Calculated properties

telluronevskite (Bi3TeSe2) [P-3m1, #164] by r2SCAN+rVV10 → pressure coefficient of the highest-frequency mode 2.9 cm-1/GPa, Grüneisen parameter of the highest-frequency mode 0.50, minimum mode Grüneisen parameter γ_min (ω ≥ 50 cm-1) 0.0, B_0 30 GPa
CuCa2 [Pnma, #62] by r2SCAN+rVV10 → pressure coefficient of the highest-frequency mode 5.7 cm-1/GPa, Grüneisen parameter of the highest-frequency mode 0.76, minimum mode Grüneisen parameter γ_min (ω ≥ 50 cm-1) 0.4, B_0 25 GPa
double perovskite TiZnLa2O6 by r2SCAN → pressure coefficient of the highest-frequency mode 6.4 cm-1/GPa, Grüneisen parameter of the highest-frequency mode 1.49, minimum mode Grüneisen parameter γ_min (ω ≥ 50 cm-1) -1.22, B_0 164 GPa
Ga2MnO4 [Fd-3m, #227] by r2SCAN+U → pressure coefficient of the highest-frequency mode 4.8 cm-1/GPa, Grüneisen parameter of the highest-frequency mode 1.26, minimum mode Grüneisen parameter γ_min (ω ≥ 50 cm-1) 0.2, B_0 186 GPa
PdCa3 [Pnma, #62] by r2SCAN → pressure coefficient of the highest-frequency mode 10.0 cm-1/GPa, Grüneisen parameter of the highest-frequency mode 1.32, minimum mode Grüneisen parameter γ_min (ω ≥ 50 cm-1) -0.1, B_0 28 GPa
CdI2-type TiTe2 by r2SCAN+rVV10 → pressure coefficient of the highest-frequency mode 8.3 cm-1/GPa, Grüneisen parameter of the highest-frequency mode 0.87, minimum mode Grüneisen parameter γ_min (ω ≥ 50 cm-1) 0.6, B_0 28 GPa; vs lab value: bulk modulus = 28.6 GPa (1T, CdI2-type trigonal, powder, high-pressure synchrotron XRD)
In2MgCu2S5 [Cm, #8] by r2SCAN → pressure coefficient of the highest-frequency mode 8.2 cm-1/GPa, Grüneisen parameter of the highest-frequency mode 1.49, minimum mode Grüneisen parameter γ_min (ω ≥ 50 cm-1) -1.6, B_0 70 GPa
MoCaO4 [I41/amd, #141] by r2SCAN → pressure coefficient of the highest-frequency mode 6.3 cm-1/GPa, Grüneisen parameter of the highest-frequency mode 0.53, minimum mode Grüneisen parameter γ_min (ω ≥ 50 cm-1) -10.7, B_0 80 GPa; vs lab value: MoCaO4 (tetragonal, I41/a): bulk modulus = 80.17 GPa (single crystal, 298 K, Hill average of single-crystal constants, adiabatic, ultrasonic pulse)